compound & space group & case & method & remark & result & observed \\
\hline
ScIn$_2$GaN$_4$ & P3m1 & - & DFT-PBE & - & calculated band gap 0.6 eV & - \\
Y2Ga2AlInN6 & P1 & - & PET-OMAD-S (machine-learned potential) & - & volume 14 Å3/atom & - \\
LiPtIn$_2$ & Fm$\bar{3}$m & - & PET-OMat-S (machine-learned potential) & - & Voigt–Reuss–Hill shear modulus 29.97 GPa; polycrystalline Young's modulus (Hill) 80.38 GPa; elastic constant C$_{11}$ 101.0 GPa; elastic constant C$_{12}$ 75.90 GPa; elastic constant C$_{44}$ 52.94 GPa; VRH Poisson's ratio 0.341 & - \\
GeSi4C5 & R3m & - & r²SCAN+D3(BJ) & - & calculated E$_g$^dir 3.695 eV & - \\
PdNiCo$_2$Sn$_4$ & P$\bar{3}$m1 & - & SevenNet-l3i5 (machine-learned potential) & - & softest optical mode frequency at q = 0 (negative if unstable) 69.59 1/cm & - \\
NaP$_2$BiSe$_6$ & P2$_1$ & (001) in-plane biaxial strain of -0.5% & MACE-MPA-0 (machine-learned potential) & - & volume 27 Å3/atom & - \\
WZrTiS6 & - & sheet & HSE03 & - & calculated band gap 0.0 eV & - \\
ordered In$_{0.5}$Ga$_{0.5}$N & P3m1 & (0001) in-plane biaxial strain of +1% & HSE06@PBE & - & calculated E$_g$^dir 1.133 eV & In0.5Ga0.5N (alloy, wurtzite, P63mc): band gap 1.75 eV (film, 295 K, optical absorption) \\
TiInP$_2$ & P4/mmm & in the unit cell of ScInP$_2$ & DFT (r2SCAN) & - & density of states within about 0.2 eV of the Fermi energy 0.557 states/eV per atom; average Fermi velocity 4.232 10⁵ m/s; electron spin polarization in an energy window around E$_F$ 72.21 %; maximum atom-resolved spin moment 0.642 μ_B & - \\
Hf3ZrSi4S4 & I4mm & +1.6% biaxial strain in the (100) plane & DFT-PBE & - & lattice parameter c 16.50 Å; calculated density 6.944 g cm⁻³; nearest-neighbor distance averaged over all atoms 2.590 Å; distance from sulfur to the closest atom in its first coordination shell 2.642 Å; maximum first-shell bond length around sulfur 3.250 Å; ε$_⊥$ (normal to the (100) plane) -0.753 % & - \\
WMo3S8 & P-6m2 & +1.5% uniaxial strain along [11-20], other dimensions held & PBE+D3(BJ) & - & nearest-neighbor distance averaged over all atoms 2.400 Å; distance from tungsten to the closest atom in its first coordination shell 2.405 Å; maximum first-shell bond length around tungsten 2.415 Å & - \\
rock-salt ZnO & Fm$\bar{3}$m & (110) in-plane biaxial strain of -3% & SevenNet-l3i5 (machine-learned potential) & - & volume 10 Å3/atom & unstrained ZnO (P63mc): volume 11.90 Å³/atom (293 K, diffraction) \\
Ba$_4$HfO$_6$ & R$\bar{3}$c & (0001) in-plane biaxial strain of +1% & DFT-PBE & - & cell length a 10.56 Å; lattice parameter c 12.87 Å; calculated density 6.607 g cm⁻³; nearest-neighbor distance averaged over all atoms 2.373 Å; distance from oxygen to the closest atom in its first coordination shell 2.137 Å; maximum first-shell bond length around oxygen 2.137 Å & - \\
Bi3SbSe6 & - & sheet & DFT-PBEsol & - & nearest-neighbor distance averaged over all atoms 2.842 Å; thickness t measured between outermost atomic centres 6.966 Å; cell length a 4.078 Å; unit-cell parameter b 7.074 Å; first-shell ⟨d⟩ at the Se site 2.931 Å & - \\
TiSiC$_2$ & P3m1 & - & PET-OMAD-S (machine-learned potential) & - & volume 12 Å3/atom & - \\
ordered In$_{0.2}$Al$_{0.8}$Sb & R3m & - & r²SCAN+rVV10 & - & volume 30 Å3/atom & - \\
TaNbGe$_2$Si$_2$ & Cm & - & PET-OMAD-S (machine-learned potential) & - & bulk modulus 154 GPa & - \\
HfTiO4 & P-4m2 & - & GW (G0W0 from PBE) & - & calculated band gap 3.9 eV & HfTiO4 (orthorhombic, Pbcn): optical gap 3.42 eV (film, annealed, indirect allowed transition, XPS Hf:Ti 0.38:0.62, optical absorption) \\
HfGeN$_2$ & C2/m & - & WC & - & density of states within about 0.2 eV of the Fermi energy 0.114 states/eV per atom & - \\
CuAl & P4/mmm & - & PET-OMat-S (machine-learned potential) & doubtful: it relaxed to a cell whose proportions differ from the given one's by over 8% & softest optical mode frequency at q = 0 (negative if unstable) 214.1 1/cm & - \\
InGa$_3$Se$_2$S$_2$ & P3m1 & (0001) in-plane biaxial strain of +3% & DFT (LDA) & doubtful: the gap is so narrow that the bands may be inverted & electron band mass 0.07 m0 & - \\
Mg$_2$Zn$_2$S$_3$Se & P3m1 & in the unit cell of Cd$_2$Zn$_2$S$_3$Se & HSE06@PBE & - & calculated band gap 2.8 eV & - \\
2H-SiC & - & under uniaxial strain of -1% in the [0001] direction & DFT-PBEsol & - & volume 10 Å3/atom & unstrained SiC (P63mc): volume 10.34 Å³/atom (diffraction) \\
CrRuBa₃O₇ & I4mm & - & DFT (r2SCAN) & - & maximum atom-resolved spin moment 2.610 μ_B & - \\
Cs$_2$CdSe$_2$O$_6$ & R$\bar{3}$m & - & PBE+D3(BJ) & doubtful: it includes the strain energy of another functional's geometry & E$_{form}$ -1.3 eV per atom & - \\
W$_3$MoTeSe$_7$ & Pm & (001) in-plane biaxial strain of -1.5% & GFN1-xTB (tight binding) & doubtful: it relaxed to a cell whose proportions differ from the given one's by over 8% & strain energy 4.342 meV/atom; mean in-plane normal stress in the tension-positive convention -2.251 GPa & - \\
Zr2N2O & I4/mmm & - & DFT (r2SCAN) & - & elastic-constant Debye temperature T$_D$ 398.8 K & - \\
AlGaP$_2$Se$_8$ & C2 & - & DFT (r2SCAN) & - & volume 27 Å3/atom & - \\
W$_3$MoS$_7$Te & - & 2D sheet, in-plane ε$_{xx}$ = ε$_{yy}$ = -2.4% & revTPSS & doubtful & electron band mass 0.75 m0 & - \\
half-Heusler TiNiSi & - & - & DFT-PBE & - & directionally averaged hole effective mass (harmonic mean) 1.117 m0; Voigt–Reuss–Hill shear modulus 92.42 GPa; polycrystalline Young's modulus (Hill) 231.7 GPa; elastic constant C$_{11}$ 262.4 GPa; elastic constant C$_{12}$ 103.5 GPa & - \\
ordered Bi$_2$S$_{1.5}$Te$_{1.5}$ & Cm & (100) in-plane biaxial strain of +0.8% & PBE+D3(BJ) & - & directionally averaged hole effective mass (harmonic mean) 0.320 m0; strain energy 0.848 meV/atom; mean in-plane normal stress in the tension-positive convention 0.588 GPa & - \\
ZrCl$_3$ & P6$_3$/mcm & (11$\bar{2}$0) in-plane biaxial strain of +1% & DFT-PBEsol & - & calculated band gap 0.0 eV & - \\